DFT results

LaAuO3 [P21/m] was studied in hybrid DFT (HSE06), where its computed bandgap equals 3.34 eV.
CdHg6Te7 [R3m, No. 160] was studied in AM05, where its computed bandgap equals 0.00 eV.
Within DD-r²SCANH, LiScSTe [P3m1, No. 156] is found to have a computed bandgap of 2.09 eV.
Within hybrid DFT (HSE06), LaScSe2 [R3m] (on the lattice of YScSe2) is found to have a computed bandgap of 0.00 eV.
HgZnSe2 [Cm, No. 8] was studied in MN12-SX, where its computed bandgap equals 0.83 eV.
Within r²SCAN+D3(BJ), Ti8CuAgZn2 [I4/mmm, No. 139] is found to have a computed bandgap of 0.00 eV.
Within rMGGAC, V4SiGe3 [R3, No. 146] is found to have a computed bandgap of 0.00 eV.
Co2Pt2IrAl [P4mm, No. 99] (at the lattice parameters of Co2Pt2NiAl) was studied in TPSS, where its computed bandgap equals 0.00 eV.
Within DFT (LDA), Ti2MoGa [Fm-3m] is found to have a computed bandgap of 0.00 eV.
Within SOGGA, Na2BrCl [P4/mmm, No. 123] is found to have a computed bandgap of 4.48 eV.
Within hybrid DFT (HSE06), Au3Cu2In [P-6m2] is found to have a computed bandgap of 0.00 eV.
Mg2CdZn3Te6 [P3m1, No. 156] was studied in GW (G0W0@HSE06), where its computed bandgap equals 2.55 eV.
Within hybrid DFT (HSE06), TiOsTe [F-43m, No. 216] is found to have a computed bandgap of 1.39 eV.
Within HSE06+D3(BJ), Zr2IClBr4 [Pm] is found to have a computed bandgap of 0.81 eV.
CdGa [P-6m2] (on the lattice of MgGa) was studied in hybrid DFT (HSE06), where its computed bandgap equals 0.00 eV.
Within DFT (PBEsol), TaRhPt2 [P4/mmm, No. 123] is found to have a computed bandgap of 0.00 eV.
Ra4AsP3H4 [R3m, No. 160] was studied in DFT (r2SCAN), where its computed bandgap equals 1.24 eV.
Within LAK, CoPd2Al3 [P-3m1, No. 164] is found to have a computed bandgap of 0.00 eV.
Lu3Zn2Ga [P4/mmm, No. 123] was studied in hybrid DFT (HSE06), where its computed bandgap equals 0.00 eV.
Within DD-RSH-CAM, CaPdF6 [Fm-3m, No. 225] is found to have a computed bandgap of 8.96 eV.
SiC2O4 [C2/c, No. 15] was studied in rVV10, where its computed bandgap equals 1.85 eV.
InGa6P7 [I-4m2, No. 119] was studied in evGW@r²SCAN, where its computed bandgap equals 1.97 eV.
NiAuAgIn [I-4m2] was studied in HISS, where its computed bandgap equals 0.00 eV.
Within OFR2, Hf2PtAu [Cmmm, No. 65] is found to have a computed bandgap of 0.00 eV.
Within HISS+SOC, TiTaCo2Si2 [Amm2] is found to have a computed bandgap of 0.00 eV.
MgZn3Cl8 [C2] was studied in hybrid DFT (HSE06), where its computed bandgap equals 5.97 eV.
Within EV93, InSbGeTe4 [R3m, No. 160] is found to have a computed bandgap of 0.29 eV.
MnIrPtAl [F-43m, No. 216] was studied in DFT (PBEsol), where its computed bandgap equals 0.00 eV.
In the lab, In2S3 (I41/amd) shows a band gap of 2.12 eV (powder, optical characterisation). ε-diindium trisulfide was studied in hybrid DFT (HSE06), where its computed bandgap equals 1.40 eV.
In3GaBi4 [I-42m, No. 121] was studied in HSEsol+SOC, where its computed bandgap equals 0.00 eV.
Within DSH, CaMgS2 [P4/mmm, No. 123] is found to have a computed bandgap of 3.74 eV.
wolframite-type scandium orthotantalate (under biaxial strain of +1.5% in the (010) plane, other dimensions fixed) was studied in HSE12s, where its computed bandgap equals 6.02 eV.